{"compound": "LaAlAs2O6", "space_group": "R-3", "method": "DD-RSH-CAM", "calculated E_g (direct) [eV]": 5.164}
{"compound": "BaO9Pb2Sc4", "space_group": "R-3m", "method": "RS-DDH", "calculated E_g (direct) [eV]": 3.575}
{"compound": "Zr2TiSn2Se10", "space_group": "P3m1", "method": "DFT-HSE06", "calculated E_g (direct) [eV]": 1.062}
{"compound": "BiO2", "space_group": "C2/c", "method": "evGW0@r²SCAN", "calculated E_g (direct) [eV]": 2.582, "measured": "optical gap = 2.0 eV (at an unstated temperature)"}
{"compound": "O6PbSn2Sr", "space_group": "P4/mmm", "system": "at 6 GPa", "method": "DFT-PBEsol", "calculated E_g (direct) [eV]": 2.825}
{"compound": "C13H10N4Te5", "space_group": "C2", "system": "+1.5% biaxial strain in the (010) plane", "method": "rev-vdW-DF2", "calculated E_g (direct) [eV]": 1.238}
{"compound": "AlB6P7", "space_group": "R3", "method": "TASK", "calculated E_g (direct) [eV]": 2.751}
{"compound": "NiPt2Si3Zr3", "space_group": "Imm2", "system": "on the lattice of Ti3Pt2NiSi3", "method": "TASK", "calculated E_g (direct) [eV]": 1.343}
{"compound": "PSn", "space_group": "Cmc21", "method": "DFT (LDA)", "calculated E_g (direct) [eV]": 0.553}
{"compound": "GaS", "space_group": "Pnnm", "system": "started as P21/c", "method": "DFT-HSE06", "calculated E_g (direct) [eV]": 3.236, "measured": "GaS (P63/mmc): smallest direct gap = 2.8 eV (298 K, approximate one-photon absorption edge)"}
{"compound": "AsNO", "space_group": "I212121", "method": "r²SCAN-L", "calculated E_g (direct) [eV]": 3.064}
{"compound": "Mo2N4Na8O3S", "space_group": "P1", "system": "at 2.5 GPa", "method": "DFT-HSE06", "calculated E_g (direct) [eV]": 3.642}
{"compound": "AsB7N3P3", "space_group": "Imm2", "system": "at 12 GPa", "method": "DFT-HSE06", "calculated E_g (direct) [eV]": 1.000}
{"compound": "Al2InN6Sc3", "space_group": "Amm2", "system": "+2.4% uniaxial strain along [010]", "method": "SOGGA", "calculated E_g (direct) [eV]": 0.693}
{"compound": "C26H18N4Ni", "space_group": "Cmc21", "system": "at 3 GPa", "method": "DFT-HSE06", "calculated E_g (direct) [eV]": 1.968, "hole eff. mass (directional harmonic avg.) [m0]": 1.536}
{"compound": "C6H8N10O10", "space_group": "P-1", "system": "-1.6% biaxial strain in the (010) plane", "method": "HSE06+D3", "calculated E_g (direct) [eV]": 3.557, "elastic strain energy [meV/atom]": 0.979, "mean in-plane stress σ_∥ (positive = tensile) [GPa]": -0.624}